Simulation summary

## rhombohedral Fe2Mn2Pd3 (R3m, #160)
r²SCAN results
remark: not the ground state
computed band gap: 0.0 eV

## GaAl3P4 (Pmm2), +1.5% biaxial strain in the (100) plane, other dimensions held
HSE06 results
computed band gap: 2.3 eV

## trigonal K2MgCoH6 (P-3m1, #164)
HSE06 results
computed band gap: 0.0 eV

## tetragonal bismuth oxyselenide (I4/mmm, #139)
r²SCAN results
computed band gap: 0.8 eV

## tetragonal Ti3Ru2Al (P4/mmm, #123)
TM results
computed band gap: 0.0 eV

## tetragonal Sr2NiO2Br2 (I4/mmm, #139), non-spin-polarized
r²SCAN+D3(BJ) results
computed band gap: 0.0 eV

## zinc-blende magnesium telluride
HSE12s results
computed band gap: 3.3 eV
expt.: band gap 3.5 eV (quoted in the Experimental column of Table 1)

## monoclinic Cu2SiS3, [100], [010] shear strain component = +3.6%
DD-RSH-CAM results
computed band gap: 3.0 eV
expt.: unstrained Cu2SiS3 (Cc): band gap 2.56 eV (powder)

## trigonal CoAu3Al4 (P-3m1, #164), keeping the CoAu3Sn4 lattice
HSE12s+SOC results
computed band gap: 0.0 eV

## BaMgIn3 (I-4m2), at 2 GPa
HSEsol results
computed band gap: 0.0 eV

## tetragonal FeAlGe (I4mm, #107)
r²SCAN+SOC results
computed band gap: 0.0 eV

## rhombohedral Ba2PtNiO6 (R-3, #148), keeping the Sr2PtNiO6 lattice
AM05 results
computed band gap: 0.0 eV

## monoclinic NbSnPt2S8 (C2/m, #12)
rev-vdW-DF2 results
computed band gap: 0.0 eV

## tetragonal Pr2Fe2O3Se2 (I4/mmm, #139), (001) biaxial strain, ε = -3%
HSE06 results
remark: doubtful
computed band gap: 0.7 eV

## rhombohedral BaCa2Zn2MgCd (R3m, #160)
LDA results
computed band gap: 0.0 eV

## tetragonal sodium bismuth sulfide (I41/amd, #141), +1% [110] uniaxial strain
LDA results
computed band gap: 0.7 eV
expt.: NaBiS2 (alloy, Fm-3m): band gap 1.4 eV (nanostructure, optical absorption)

## tetragonal ordered Mg2Sc3Hf0.5Zr0.5 (I4/mmm, #139), (001) biaxial strain, ε = -2%
HSE06 results
computed band gap: 0.0 eV

## rhombohedral NaBrF6 (R-3m, #166)
TASK results
computed band gap: 4.6 eV

## Pt2Te3 (R-3m)
HSE06 results
computed band gap: 0.0 eV

## monoclinic WAs4 (C2/c, #15)
HSE06 results
computed band gap: 0.0 eV

## tetragonal Cu5Al4 (I4/mmm, #139), -3% strain along [100], no Poisson relaxation
mBEEF results
computed band gap: 0.0 eV

## tetragonal Au5Ga3 (P4/mmm, #123), keeping the Au5Al3 lattice
r²SCAN-L results
computed band gap: 0.0 eV

## orthorhombic hafnia (Pbcn, #60), +0.75% [001] uniaxial strain
DD-RSH-CAM results
computed band gap: 7.5 eV
expt.: unstrained HfO2 (phase not stated): band gap 5.5 eV (approximate)

## monoclinic Ag2ZnSnS3Te (Cm, #8)
MN15 results
computed band gap: 2.3 eV